DFT results

PtNiAl3 intermetallic (Cm, no. 8), Zn replacing Al (ZnAl) (next to 6 Al, 2 Ni and 3 Pt), -0.5% (11-20) epitaxial strain, dopant fraction 1/18; AM05; density of states within about 0.4 eV of the Fermi level 0.255 states/eV per atom
hafnium sulfide (Hf2S) (P63/mmc, no. 194), P replacing S (PS), 1/8 substitution; PBE; density of states within about 0.4 eV of the Fermi level 0.374 states/eV per atom
C15 ZrV2 (Fd-3m), neutral Zr vacancy, 24-atom cell; vdW-DF-cx; density of states within about 0.4 eV of the Fermi level 1.483 states/eV per atom
HfZr2TiSi4 (Pm), Ta substituting for Zr (site 1 of 2), 25% Ta; PBE; density of states within about 0.4 eV of the Fermi level 0.361 states/eV per atom
zirconium carbide (ZrC) (I4/mmm, no. 139); PBE; density of states within about 0.4 eV of the Fermi level 0.161 states/eV per atom
HfNbW4Zr2Si8 (Pm, no. 6); LDA; density of states within about 0.4 eV of the Fermi level 0.521 states/eV per atom
O'3-NaNiO2 (C2/m, no. 12); PBE; density of states within about 0.4 eV of the Fermi level 0.260 states/eV per atom; spin polarisation near the Fermi level 66.08 %; largest spin moment on one atom 0.724 μB; vs measured: ordered moment 1 μB (monoclinic Jahn-Teller distorted layered structure, powder, for Ni, neutron diffraction)
In4AlN2Sb3 (Cm, no. 8), Se replacing Sb (SeSb) (next to 4 In), 1/9 substitution; r2SCAN; density of states within about 0.4 eV of the Fermi level 0.180 states/eV per atom